DFT results

trigonal selenium by r2SCAN+D3(BJ) (remark: doubtful: it relaxed to a cell whose proportions differ from the given one's by over 8%) → orientationally averaged effective hole mass (harmonic average) 0.388 m_e [lab value: hole mass = 1.4 m_e (trigonal, density-of-states)]
As2MoNb in #164, neutral As_Nb (site 2 of 2), 32-atom cell, from the pure elements by DFT (PBE) (remark: doubtful: it includes the strain energy of another functional's geometry) → E_form 3.69 eV
HgMgS4Zn2(11-20) surface in #156, 5.9 Å film by DFT (PBEsol) → surface energy per unit area 0.44 J m-2
PtSe2Te2Ti in #6, neutral Va_Ti, 24-atom cell, from the pure elements by MACE-MPA-0 (machine-learned potential) (remark: doubtful: it includes the strain energy of another functional's geometry) → E_form 2.98 eV
MoS8W3 in #187 by HSE06@PBE → calculated largest spacing between adjacent energy levels near the Fermi level 1.351 eV, calculated electronic gap between occupied and empty levels 1.351 eV [lab value: Mo0.25W0.75S2 (alloy, P63/mmc): band gap = 2.27 eV (1 layer, 300 K, scanning tunnelling spectroscopy)]
GdO in F-43m, (110) surface, 7.6 Å film by r2SCAN meta-GGA (remark: not the ground state) → E_vac − E_VBM 3.15 eV
Hf2S3Se in #156 by PBE+D3(BJ) → a 3.632 Å, c-axis lattice parameter 11.82 Å
α-mercury(II) iodide in #137, ultrathin sheet, 2 layers by r2SCAN+D3(BJ) → E_vac − E_VBM 6.30 eV
CHfNTi(11-20) surface in #160, 7.8 Å film by vdW-DF-cx → work function φ 3.06 eV
C15 TiCo2 in Fd-3m, Ni substituting for Co, 1 in 16 by DFT (PBEsol) → substitution energy E_sub 0.00 eV
A15 trivanadium silicide, Zn_Si, 25% Zn by PW91 (remark: doubtful) → near-Fermi-level density of states (DOS, window half-width ≈ 0.4 eV) 1.267 states/eV per atom
Mg2NiSn2Zn(11-20) surface in #160, 6.5 Å film by DFT (PBEsol) → near-Fermi-level density of states (DOS, window half-width ≈ 0.2 eV) 0.497 states/eV per atom
ScNbCS in R3m, B substituting for C, 14.3% B by DFT (PBEsol) → a 3.315 Å, c-axis lattice parameter 17.65 Å, average distance from the impurity site to the 6 nearest atoms 2.285 Å, volume change per atom 0.690 %
MgO2Zn in #166, neutral Va_Mg, 28-atom cell by DFT (PBE) → net spin magnetic moment per cell 1.995 Bohr magnetons, largest local magnetic moment (spin contribution) 0.156 Bohr magnetons
TiSi2-type titanium digermanide(001) surface, 8.8 Å film by r2SCAN meta-GGA (remark: doubtful: it includes the strain energy of another functional's geometry) → surface energy per unit area 1.67 J m-2
BaO2Sr(110) surface in #123, 10.9 Å film by PBE+D4 → E_vac − E_VBM 3.04 eV
GeSSe5Sn2, Bi_Sn (next to 2 S and 4 Se) in a sheet, 1 in 6 by DFT (PBEsol) (remark: doubtful) → work function φ 5.96 eV
AlAsIn2Sb2(11-20) surface in #156, 9.0 Å film by DFT (PBE) → average nearest-neighbor distance 2.676 Å, distance between the top and bottom atomic planes of the slab 7.728 Å, shortest interatomic contact 2.652 Å
pyrite-type zinc diselenide(110) surface in #205, 6.6 Å film by DFT (PBE) → EA 4.22 eV
GeSi5W3 in #42, Bi_Si (next to 3 Ge, 2 Si and 5 W), 1 in 15 by PW91 → near-Fermi-level density of states (DOS, window half-width ≈ 0.4 eV) 0.197 states/eV per atom
Hg4SeTe3 in #215, neutral Se_Te, 32-atom cell by DFT (PBEsol) → mean outward displacement of first-shell atoms from the defect site -0.117 Å, displacement d_max of the most displaced host atom 0.117 Å
SSeTi in #156, ultrathin sheet, 1 layer by PBE+D3(BJ) → energy of cleavage 0.53 J m-2
AlB2N3(100) surface in #44, 8.2 Å film by HSEsol → EA 2.89 eV
zirconium diselenide(100) surface in #14, 19.2 Å film by DFT-LDA → calculated E_g (direct) 0.217 eV [lab value: bulk ZrSe2 (P-3m1): smallest direct gap = 1.61 eV]